DFT results

r2SCAN predicts that rhombohedral Ca₂Cd₂N [R-3m] has an average volume per atom of 22.7 Å^3/atom.

r2SCAN predicts that Ta4NiB [P4/mcc] has an average volume per atom of 14.5 Å^3/atom.

r2SCAN gives orthorhombic CsO₆UV [Pbcm] an average volume per atom of 18.5 Å^3/atom. In the lab, CsO6UV (P21/c) shows a volume of 17.31 Å³/atom (diffraction).

r2SCAN+rVV10 predicts that PtSnS [Pca21] has an average volume per atom of 19.3 Å^3/atom.